DFT results

In experiments on HfS3 (monoclinic ZrSe3-type, P21/m), a = 5.114, b = 3.608, c = 8.974 Å (powder XRD, on the paper's own axes). In experiments on unstrained HfS3 (P21/m), the density is 5.7 g/cm³. At the HSE06+D3 level, hafnium trisulfide (HfS₃) (space group No. 11) (uniaxial strain ε = +3% along [100]) shows an a-axis length of 5.231 angstrom, a lattice constant b of 3.565 angstrom, a c lattice constant of 9.083 angstrom, a D_calc of 5.426 g/cm^3, an average distance from each atom to its closest neighbor of 2.309 angstrom and a distance from sulfur to the closest atom in its first coordination shell of 2.057 angstrom.